Simulation summary

compound  space group  case  functional  remark  top optical phonon [cm-1]  expt.
hafnium zirconium oxide Hf5ZrO6  P-6, hexagonal  under +3% shear between [1-100] and [0001]  r2SCAN  without LO-TO splitting  555  -
BaSrTe2  R-3m  -  PBEsol  without LO-TO splitting  134  -
indium gallium aluminum arsenide In3GaAlAs5  Cm, monoclinic  cell parameters taken from In3GaAlP5  PET-OMat-S+D3(BJ) (machine-learned potential)  without LO-TO splitting  402  -
Cu4Bi  I4/m  -  SOGGA  without LO-TO splitting  192  -
B5N4Sb  Imm2, orthorhombic  cell parameters taken from B5N4As  PET-OMat-S (machine-learned potential)  without LO-TO splitting  1115  -
KAgF2  P63/mmc  -1.5% biaxial strain in the (11-20) plane  r²SCAN+D3(BJ)  without LO-TO splitting  362  -
intermetallic ZrTiRh  P4/nmm, tetragonal  -  HSE06  without LO-TO splitting  328  -
platinum gallium phosphide Pt5GaP  P4/mmm, tetragonal  under uniaxial strain of -1.5% in the [110] direction  SevenNet-l3i5 (machine-learned potential)  without LO-TO splitting  324  -
Ba2TlO3Br  P4/nmm, tetragonal  -  MACE-MPA-0+D3(BJ) (machine-learned potential)  without LO-TO splitting  478  -
Ga5AlN2P4  P3m1  -  SG4  without LO-TO splitting  614  -
YGaAl2N4  Pmm2  on the lattice of ScGaAl2N4  r2SCAN  without LO-TO splitting  762  -
Cs2BaCaZnSe4  Cm, monoclinic  -  PBEsol  without LO-TO splitting  260  -
rubidium gold hydride Rb2AuH5  I4mm, tetragonal  biaxially strained by +3.6% in the (001) plane, cell otherwise fixed  PBEsol  without LO-TO splitting  2026  -
Sn4Ge7Si  P3m1  -1% biaxial strain in the (0001) plane  MACE-MPA-0 (machine-learned potential)  without LO-TO splitting  321  -
tetragonal zirconium dioxide  -  (100) biaxial strain, ε = -2%  r2SCAN  without LO-TO splitting  678  unstrained ZrO2 (tetragonal, P42/nmc): highest zone-centre phonon = 648 cm⁻¹ (powder, Raman spectroscopy)
GaAl3N3P  Cm, monoclinic  (010) biaxial strain, ε = +3%  r2SCAN  without LO-TO splitting  638  -